{"compound": "Na₂MgSe₂", "space_group": "Ibam", "system": "uniaxial strain ∥ [001]: +2.4%", "method": "DFT-PBEsol", "longest Se–neighbour distance in the first coordination sphere [Å]": 3.391, "mean strain normal to the load axis [%]": -0.459}
{"compound": "TaNbSb2O10", "space_group": "Pm", "method": "GLLB-SC", "average electron effective mass [m_0]": 0.58}
{"compound": "high-temperature clinoenstatite (MgSiO₃)", "lab value": "MgSiO3 (enstatite, Pbca): band gap 8.8 eV (300 K, normal-incidence specular reflectance)", "method": "HSE06@PBE", "theoretical bandgap [eV]": 6.68}
{"compound": "YZn₃C₂", "space_group": "P6/mmm", "method": "DFT-PBE", "ΔHf [eV atom⁻¹]": 0.62}
{"compound": "NbWV₂S₈", "space_group": "P6̄m2", "system": "ferromagnetically ordered", "method": "PBE+D3(BJ)", "lattice parameter along the a axis [Å]": 3.185, "lattice constant c [Å]": 23.60, "density [g cm⁻³]": 5.087, "average distance from each atom to its closest neighbor [Å]": 2.390}
{"compound": "B2SbAs", "space_group": "P-4m2", "method": "DFT (r2SCAN)", "V/N [A^3/atom]": 15.9}
{"compound": "cubic AlP", "system": "(110) in-plane biaxial strain of +1.6%, no out-of-plane cell relaxation", "method": "DFT-PBE", "hole conductivity effective mass (directional harmonic mean) [m_0]": 0.337, "total energy per atom referenced to zero strain [meV per atom]": 6.359, "average in-plane stress (tensile positive) [GPa]": 3.023}
{"compound": "Ge₂In₂STe₄", "space_group": "Cm", "system": "at 4 gigapascals", "method": "MACE-MPA-0 (machine-learned potential)", "V/N [A^3/atom]": 26.2}
{"compound": "InGa₂AlP₄", "space_group": "P4̄m2", "system": "uniaxial strain ∥ [001]: +1.5%", "method": "DFT-PBEsol", "mean strain normal to the load axis [%]": -0.490}
{"compound": "wurtzite CuI", "space_group": "P63mc", "lab value": "volume 28.51 Å³/atom (diffraction)", "method": "MACE-MPA-0+D3(BJ) (machine-learned potential)", "V/N [A^3/atom]": 26.6}
{"compound": "Mg2ScNbO6", "space_group": "Pmm2", "method": "DFT-PBEsol", "average electron effective mass [m_0]": 0.48}
{"compound": "GaB₄N₅", "space_group": "R3m", "method": "optB88-vdW", "theoretical bandgap [eV]": 2.44}
{"compound": "zinc-blende SiGe", "space_group": "F4̄3m", "method": "DFT-PBEsol", "remark": "doubtful", "energy relative to the Pmma ordering [meV per atom]": 4.700}
{"compound": "Cd₂SeTe", "space_group": "P3m1", "system": "under biaxial strain of +2.4% in the (0001) plane", "method": "DFT-PBE", "remark": "doubtful: the gap is so narrow that the bands may be inverted", "average electron effective mass [m_0]": 0.04}
{"compound": "Ge2Au2Te5", "space_group": "P-3m1", "system": "on the lattice of Ge2Ga2Te5", "method": "r2SCAN+rVV10", "average distance from each atom to its closest neighbor [Å]": 2.929, "average distance from the Au site to its 3 nearest neighbors [Å]": 2.851}
{"compound": "ScBN₂", "space_group": "Cm", "method": "rev-vdW-DF2", "density [g cm⁻³]": 2.706, "average distance from each atom to its closest neighbor [Å]": 1.643, "lattice parameter along the a axis [Å]": 13.98, "unit cell dimension b [Å]": 2.806, "lattice constant c [Å]": 9.194, "angle between the a and c axes of the conventional cell [°]": 121.2}
{"compound": "Ba₃Mg₂CdB₃O₉F₃", "space_group": "R3", "method": "DFT-PBE", "V/N [A^3/atom]": 14.5}
{"compound": "InAl₅N₂As₄", "space_group": "Pmm2", "method": "SevenNet-l3i5 (machine-learned potential)", "remark": "doubtful: it relaxed to a cell whose proportions differ from the given one's by over 8%", "θD^el [K]": 323.6}
{"compound": "Zr3WRu2Si3", "space_group": "Amm2", "system": "+1.5% biaxial strain in the (100) plane, other dimensions held", "method": "DFT-PBEsol", "average DOS within approximately ±0.2 eV of the Fermi level [states/eV per atom]": 0.375, "total energy per atom referenced to zero strain [meV per atom]": 9.944, "average in-plane stress (tensile positive) [GPa]": 6.697}
{"compound": "cubic ScB₁₂", "system": "under biaxial strain of -0.75% in the (110) plane", "method": "DFT-PBE", "remark": "doubtful", "average DOS within approximately ±0.4 eV of the Fermi level [states/eV per atom]": 0.079}
{"compound": "FeSi", "space_group": "P6/mmm", "lab value": "FeSi (phase not stated): saturation moment per atom 0.1 μB (5 K, disordered alloy, per Fe atom, magnetisation measurements)", "method": "DFT (r2SCAN)", "net magnetic moment μ [μB per atom]": 0.74}
{"compound": "SiCO4", "space_group": "P21", "system": "-1.2% biaxial strain in the (001) plane", "method": "DFT-PBEsol", "longest O–neighbour distance in the first coordination sphere [Å]": 1.636, "strain perpendicular to the (001) plane [%]": 0.631}
{"compound": "TaAl2", "space_group": "P6222", "method": "DFT-PBEsol", "average DOS within approximately ±0.2 eV of the Fermi level [states/eV per atom]": 0.684}
{"compound": "SrTaNO₂", "space_group": "C2/m", "method": "r2SCAN+SOC", "bulk modulus K [GPa]": 192}